First-principles data

According to DFT-PBE, tetragonal ordered GeS0.5Se0.5 (P4/mmm, #123) has an elastic modulus C44 of 31.94 GPa, a polycrystalline Poisson's ratio ν (Hill average) of 0.198, a vL (polycrystal) of 4.964 km s⁻¹, a shear sound speed (polycrystalline) of 3.047 km s⁻¹ and a Debye temperature from elastic constants of 360.4 K. According to DFT-PBEsol, face-centered cubic platinum has an elastic modulus C44 of 79.01 GPa, a polycrystalline Poisson's ratio ν (Hill average) of 0.393, a vL (polycrystal) of 4.197 km s⁻¹, a shear sound speed (polycrystalline) of 1.762 km s⁻¹ and a Debye temperature from elastic constants of 240.6 K. Experimentally, it has a C44 of 76.5 GPa (single crystal, 300 K), a Poisson's ratio of 0.38 (fcc, commercial purity), a longitudinal speed of sound of 3.96 km/s (298 K), a transverse speed of sound of 1700 m/s, or 1.7 km/s (298 K, approximate typical value) and a Debye temperature of 240 K (calorimetric, low-temperature limit). At the DFT-r2SCAN level, rock-salt HfN (Fm-3m) shows an elastic modulus C44 of 130.6 GPa, a polycrystalline Poisson's ratio ν (Hill average) of 0.255, a vL (polycrystal) of 6.111 km s⁻¹, a shear sound speed (polycrystalline) of 3.504 km s⁻¹ and a Debye temperature from elastic constants of 513.7 K. Measurements on it find a C44 of 150 GPa (295 K, neutron scattering), a Poisson's ratio of 0.28 (sound velocity) and a Debye temperature of 421 K (calorimetric). At the SevenNet-0 (machine-learned potential) level, Mg6ZnS7 (R-3m) shows an elastic modulus C44 of 29.38 GPa, a polycrystalline Poisson's ratio ν (Hill average) of 0.304, a vL (polycrystal) of 6.301 km s⁻¹, a shear sound speed (polycrystalline) of 3.344 km s⁻¹ and a Debye temperature from elastic constants of 427.4 K. According to PET-OMat-S (machine-learned potential), AgCu2Co2 (R3m) has an elastic modulus C44 of 39.96 GPa, a polycrystalline Poisson's ratio ν (Hill average) of 0.339, a vL (polycrystal) of 4.782 km s⁻¹, a shear sound speed (polycrystalline) of 2.359 km s⁻¹ and a Debye temperature from elastic constants of 337.5 K. At the PET-OMat-S (machine-learned potential) level, rhombohedral Hf2Zr2N3 (R3m, #160) shows an elastic modulus C44 of 69.94 GPa, a polycrystalline Poisson's ratio ν (Hill average) of 0.290, a vL (polycrystal) of 5.625 km s⁻¹, a shear sound speed (polycrystalline) of 3.061 km s⁻¹ and a Debye temperature from elastic constants of 425.6 K. According to DFT-PBE, bcc molybdenum has an elastic modulus C44 of 102.6 GPa. When it is measured, the C44 is 109 GPa (bcc, single crystal). According to MACE-MPA-0 (machine-learned potential), trigonal Ti3Nb3C2N4 (P3m1, #156) has an elastic modulus C44 of 175.8 GPa, a polycrystalline Poisson's ratio ν (Hill average) of 0.287, a vL (polycrystal) of 8.309 km s⁻¹, a shear sound speed (polycrystalline) of 4.544 km s⁻¹ and a Debye temperature from elastic constants of 691.5 K. According to PET-OMat-S (machine-learned potential), tetragonal RuPdSi4 (P4/mmm, #123) has an elastic modulus C44 of 23.83 GPa. At the SevenNet-l3i5 (machine-learned potential) level, tetragonal ordered Li0.8Na0.2F (I4/mmm, #139) shows an elastic modulus C44 of 38.20 GPa. At the DFT-PBEsol level, cubic iron (Fm-3m, #225) (remark: doubtful) shows an elastic modulus C44 of 275.6 GPa, a polycrystalline Poisson's ratio ν (Hill average) of 0.244, a vL (polycrystal) of 7.823 km s⁻¹, a shear sound speed (polycrystalline) of 4.550 km s⁻¹ and a Debye temperature from elastic constants of 701.1 K. In the lab, Fe (Im-3m) shows a longitudinal speed of sound of 5.9 km/s (typical value) and a transverse speed of sound of 3230 m/s (from measured elastic properties). In the lab, Fe (bcc, Im-3m) shows a Poisson's ratio of 0.293. In the lab, Fe (phase not stated) shows a Debye temperature of 470 K (low temperature limit). According to SevenNet-l3i5 (machine-learned potential), tetragonal lanthanum aluminum germanide (I4_1md, #109) has an elastic modulus C44 of 36.42 GPa, a polycrystalline Poisson's ratio ν (Hill average) of 0.305, a vL (polycrystal) of 4.686 km s⁻¹, a shear sound speed (polycrystalline) of 2.481 km s⁻¹ and a Debye temperature from elastic constants of 287.6 K. Experiment gives it a Debye temperature of 436 K (LaPtSi-type tetragonal, calorimetric, heat capacity). At the PET-MAD-S 1.6+D3(BJ) (machine-learned potential) level, tetragonal Ga2AlP3 (I-4m2, #119) (on the lattice of Ga2AlAs3) shows an elastic modulus C44 of 54.44 GPa. At the PET-OMat-S (machine-learned potential) level, Y3V3Tl2C2 (P-4m2) shows an elastic modulus C44 of 43.60 GPa, a polycrystalline Poisson's ratio ν (Hill average) of 0.237, a vL (polycrystal) of 4.562 km s⁻¹, a shear sound speed (polycrystalline) of 2.679 km s⁻¹ and a Debye temperature from elastic constants of 331.8 K. According to SevenNet-0 (machine-learned potential), tetragonal AlPd6Au (P4/mmm, #123) has an elastic modulus C44 of 53.25 GPa. According to PET-OMat-S (machine-learned potential), trigonal Sn2Si4CGe5 (P3m1, #156) has an elastic modulus C44 of 33.84 GPa, a polycrystalline Poisson's ratio ν (Hill average) of 0.300, a Vickers hardness predicted by an empirical model of 4.452 GPa, a vL (polycrystal) of 4.796 km s⁻¹, a shear sound speed (polycrystalline) of 2.562 km s⁻¹ and a Debye temperature from elastic constants of 302.6 K. At the PET-OMAD-S (machine-learned potential) level, hexagonal InGaSe3 (P6_3/mmc, #194) shows an elastic modulus C44 of 27.77 GPa, a polycrystalline Poisson's ratio ν (Hill average) of 0.379, a vL (polycrystal) of 3.813 km s⁻¹, a shear sound speed (polycrystalline) of 1.683 km s⁻¹ and a Debye temperature from elastic constants of 194.5 K. At the SevenNet-l3i5+D3(BJ) (machine-learned potential) level, rhombohedral ordered In0.5Al1.5O3 (R3, #146) shows an elastic modulus C44 of 101.3 GPa, a polycrystalline Poisson's ratio ν (Hill average) of 0.275, a vL (polycrystal) of 8.388 km s⁻¹, a shear sound speed (polycrystalline) of 4.676 km s⁻¹ and a Debye temperature from elastic constants of 730.6 K. According to SevenNet-0 (machine-learned potential), trigonal ordered Ta0.5Nb0.5N (P3m1, #156) has an elastic modulus C44 of 27.41 GPa, a polycrystalline Poisson's ratio ν (Hill average) of 0.393, a vL (polycrystal) of 5.397 km s⁻¹, a shear sound speed (polycrystalline) of 2.266 km s⁻¹ and a Debye temperature from elastic constants of 321.7 K. At the SevenNet-l3i5 (machine-learned potential) level, tetragonal Sc2TiAlO6 (P4/mmm, #123) shows an elastic modulus C44 of 69.67 GPa, a polycrystalline Poisson's ratio ν (Hill average) of 0.314, a vL (polycrystal) of 8.589 km s⁻¹, a shear sound speed (polycrystalline) of 4.473 km s⁻¹ and a Debye temperature from elastic constants of 678.9 K. At the PET-OMat-S (machine-learned potential) level, AlMoCo6 (P4/mmm) shows an elastic modulus C44 of 146.9 GPa, a polycrystalline Poisson's ratio ν (Hill average) of 0.279, a vL (polycrystal) of 6.017 km s⁻¹, a shear sound speed (polycrystalline) of 3.333 km s⁻¹ and a Debye temperature from elastic constants of 491.8 K. At the MACE-MPA-0 (machine-learned potential) level, trigonal Pb6C5Ge (P31m, #157) shows an elastic modulus C44 of 29.87 GPa, a polycrystalline Poisson's ratio ν (Hill average) of 0.294, a vL (polycrystal) of 3.517 km s⁻¹, a shear sound speed (polycrystalline) of 1.900 km s⁻¹ and a Debye temperature from elastic constants of 229.7 K. According to PET-OMat-S (machine-learned potential), Sn2GeSi (P3m1) has an elastic modulus C44 of 26.99 GPa, a polycrystalline Poisson's ratio ν (Hill average) of 0.231, a Vickers hardness predicted by an empirical model of 4.762 GPa, a vL (polycrystal) of 4.312 km s⁻¹, a shear sound speed (polycrystalline) of 2.552 km s⁻¹ and a Debye temperature from elastic constants of 274.0 K. According to DFT-r2SCAN, tetragonal niobium arsenide (I4_1md, #109) (on the lattice of NbP) has an elastic modulus C44 of 100.4 GPa, a polycrystalline Poisson's ratio ν (Hill average) of 0.308, a vL (polycrystal) of 6.834 km s⁻¹, a shear sound speed (polycrystalline) of 3.597 km s⁻¹ and a Debye temperature from elastic constants of 475.8 K. In the lab, unstrained NbAs (Weyl semimetal phase, I41md) shows a Debye temperature of 450 K (single crystal, calorimetric, thermal relaxation calorimetry).